CaMn7O12 [Im-3] / DFT-PBEsol (remark: not the ground state; doubtful) / spin polarisation near the Fermi level: -3.30 %
Ir2FeHf3 [P4/mmm, tetragonal] / SOGGA / spin polarisation near the Fermi level: 27.45 % / largest spin moment on one atom: 0.976 μB
cerium fluorosulfide [P4/nmm, tetragonal], +1.5% biaxial strain in the (001) plane / DFT-r2SCAN / spin polarisation near the Fermi level: 98.60 % / largest spin moment on one atom: 0.953 μB
Au3Co [Pm-3m, cubic] / DFT-PBEsol (remark: not the ground state; doubtful) / spin polarisation near the Fermi level: -80.38 %
Ni2UP2 [I4/mmm, tetragonal] / rev-vdW-DF2 / spin polarisation near the Fermi level: 37.85 % / largest spin moment on one atom: 1.454 μB
CoIrLaO6 [P312, trigonal], at 2 GPa / DFT-PBEsol / spin polarisation near the Fermi level: 8.64 % / largest spin moment on one atom: 0.764 μB
Fe3Al2Ge [P-3m1], on the lattice of Fe3Al2Si / DFT-r2SCAN (remark: doubtful: the cells may be in different spin or electronic states, so their differences needn't come from the stated change) / spin polarisation near the Fermi level: -64.51 % / largest spin moment on one atom: 0.690 μB / orbital moment of the most magnetic element: 0.017 μB
Fe2Ba3GeO9 [P-3m1, trigonal] / DFT-r2SCAN / spin polarisation near the Fermi level: 12.12 % / largest spin moment on one atom: 3.421 μB
BaMoWO6 [P-31m] / MVS (remark: doubtful: a missing or small moment may come from starting with too little spin, or none) / spin polarisation near the Fermi level: 38.17 %
Y3TiCo8 [R3m], at 5 GPa / DFT-r2SCAN (remark: doubtful) / spin polarisation near the Fermi level: -50.16 % / largest spin moment on one atom: 1.451 μB
PtCoMnMg [P-43m, cubic] / DFT-PBEsol (remark: doubtful) / spin polarisation near the Fermi level: 34.22 %
MnSr3N3 [P6_3/m, hexagonal], +1% biaxial strain in the (0001) plane / DFT (LDA) (remark: doubtful) / spin polarisation near the Fermi level: 46.82 %
Pt3WTi2 [P3m1, trigonal], at 6 GPa / DFT-r2SCAN / spin polarisation near the Fermi level: 17.11 % / largest spin moment on one atom: 0.653 μB
Ni3Fe4 [I4/mmm, tetragonal], -3.6% uniaxial strain along [001] / DFT-r2SCAN (remark: doubtful: two programs disagree under PBEsol) / spin polarisation near the Fermi level: -69.18 %
InAu2Gd2 [P4/mbm, tetragonal] / HSE12s (remark: doubtful) / spin polarisation near the Fermi level: -13.39 %
NiCoCl6 [P-31m, trigonal] / MS-PBEl / spin polarisation near the Fermi level: 99.99 % / largest spin moment on one atom: 0.965 μB
CoTlF6 [R-3, rhombohedral] / DFT-PBEsol / spin polarisation near the Fermi level: -99.89 % / largest spin moment on one atom: 3.083 μB
VHf2TiO8 [C222, orthorhombic], on the lattice of TiHf2NbO8 / DFT-r2SCAN / spin polarisation near the Fermi level: 98.90 % / largest spin moment on one atom: 0.907 μB
RbTiBr3 [P63/mmc], -1.6% biaxial strain in the (11-20) plane / DFT-PBEsol (remark: doubtful) / spin polarisation near the Fermi level: 73.36 %
NiCuRb2Cl6 [P-3m1, trigonal], +2% biaxial strain in the (0001) plane / DFT-r2SCAN (remark: doubtful) / spin polarisation near the Fermi level: -100 %
Cr3Sr4O10 [I4/mmm, tetragonal] / mBEEF (remark: not the ground state) / spin polarisation near the Fermi level: 99.62 %
Cu2UP2 [P-3m1, trigonal], +0.75% biaxial strain in the (10-10) plane / DFT-PBEsol / spin polarisation near the Fermi level: 99.18 % / mean in-plane stress, positive in tension: 1.812 GPa
HgEu [Pm-3m, cubic], started as Pnma / DFT-PBEsol / spin polarisation near the Fermi level: 80.71 % / largest spin moment on one atom: 6.836 μB / energy relative to the CsCl type structure: -1.63 meV/atom
FeGe2 [I4/mcm], +1% uniaxial strain along [100] / DFT-r2SCAN / spin polarisation near the Fermi level: -7.87 % / largest spin moment on one atom: 2.020 μB / energy relative to the unstrained cell: 0.980 meV/atom / uniaxial stress, positive in tension: 2.287 GPa [experiment: unstrained FeGe2 (I4/mcm): ordered moment = 1.2 μB (for Fe)]